Calculated properties

Rb2S in Pnma, (010) surface, 10.1 Å film
functional: SCAN
electron affinity: 0.94 eV

GaSe in P-6m2, sheet, 4 layers
functional: rev-vdW-DF2
electron affinity: 4.36 eV
experiment: GaSe (phase not stated): electron affinity 3.35 eV

α-germanium(II) selenide in Pnma, #62, nanosheet, 3 layers
functional: rev-vdW-DF2
mean distance to the nearest neighbour: 2.563 Å
height between the outermost atoms: 13.67 Å
mean spacing of the layers: 5.541 Å

epsilon-iron monosilicide(001) surface, 4.4 Å film
functional: r2SCAN
mean distance to the nearest neighbour: 2.320 Å
distance between the film's outermost nuclei: 3.163 Å
shortest distance between two atoms: 2.281 Å

Li$_{3}$Ag$_{3}$Sn$_{2}$ in Pmmm, #47
functional: rSCAN
density of states within about 0.4 eV of the Fermi level: 0.304 states/eV per atom

Ga$_{8}$Se$_{5}$S$_{3}$, neutral S-site vacancy (site 1 of 3) in a sheet, 32-atom cell, from the pure elements
functional: PBEsol
defect formation energy: 2.87 eV

fluorite-type platinum dialuminide
functional: PBEsol
energy of formation: -0.88 eV/atom
experiment: formation enthalpy -252 kJ/mol, or -0.8706 eV/atom (quoted from the de Boer and Pretorius compilations)

Fe$_{6}$AlInC$_{2}$ in Fm$\bar{3}$m, #225
functional: r2SCAN
remark: doubtful
energy of formation: 0.08 eV/atom

gamma-lithium aluminium oxide(001) surface, 4.7 Å film
functional: PBE
electron affinity: 2.55 eV

SrFe2As2 in I4/mmm, (101) surface, 3.8 Å film
functional: r2SCAN
remark: doubtful: it includes the strain energy of another functional's geometry
surface energy: 1.23 J/m2

orthorhombic platinum monosilicide(001) surface in Pnma, #62, 11.8 Å film
functional: PBEsol
work function: 4.77 eV
experiment: PtSi (Pnma): work function 4.97 eV

SiAsPO7 in P21
functional: PBE
hole mass (harmonic mean over directions): 2.427 m_e

In$_{6}$Al in C2/m, #12
functional: PBE
volume: 26.1 Å³/atom

FeNbTe3 in P21/m
functional: PBE+D3(BJ)
lattice constant a: 7.340 Å
lattice constant b: 3.429 Å
lattice constant c: 10.04 Å
density: 7.410 g/cm³
mean distance to the nearest neighbour: 2.649 Å
β of the conventional cell: 109.5 °

WMoSe$_{3}$S, nanosheet
functional: optB86b-vdW
remark: doubtful
electron affinity: 3.83 eV

TaNb$_{5}$P$_{6}$(010) surface in Imm2, #44, 15.1 Å film
functional: PBEsol
remark: doubtful: it includes the strain energy of another functional's geometry
surface energy: 2.91 J/m2

Pt$_{10}$PbSnSi$_{2}$ in Pmmm, #47, neutral Pt-site vacancy (site 4 of 4), 28-atom cell, from the pure elements
functional: SevenNet-0 (machine-learned potential)
defect formation energy: 0.70 eV

PtS$_{2}$ (platinum disulphide) in P$\bar{3}$m1, #164, nanosheet, 3 layers
functional: HSE06
calculated band gap: 1.07 eV
experiment: PtS2 (1T layered, P-3m1): band gap 1.03 eV (few layers, film, 3.8 nm, 77 K, STS)

calcite lutetium orthoborate, Zn replacing B, 16.7% Zn
functional: PBEsol
lattice constant a: 4.999 Å
lattice constant c: 16.02 Å
mean distance from the doped site to its 3 nearest neighbours: 1.819 Å
change in volume per atom: 2.753 %

LaB$_{6}$ (lanthanum hexaboride) in Pm$\bar{3}$m, #221, Zr replacing La, 1 in 4
functional: vdW-DF-cx
density of states within about 0.4 eV of the Fermi level: 0.145 states/eV per atom

Na$_{3}$PS$_{2}$Se$_{2}$ in P2$_{1}$, #4
functional: PBEsol
lattice constant a: 7.083 Å
lattice constant b: 7.060 Å
lattice constant c: 7.142 Å
density: 2.996 g/cm³
mean distance to the nearest neighbour: 2.406 Å
β of the conventional cell: 91.93 °

rock-salt scandium(III) nitride(001) surface, 6.8 Å film
functional: LDA
surface energy: 1.52 J/m2

RuO2 in P42/mnm, neutral B interstitial, 24-atom cell, Ru-rich
functional: PBEsol
defect formation energy: -1.44 eV

ZrTiSi$_{2}$(010) surface in P2$_{1}$/m, #11, 7.4 Å film
functional: PBEsol
work function: 3.76 eV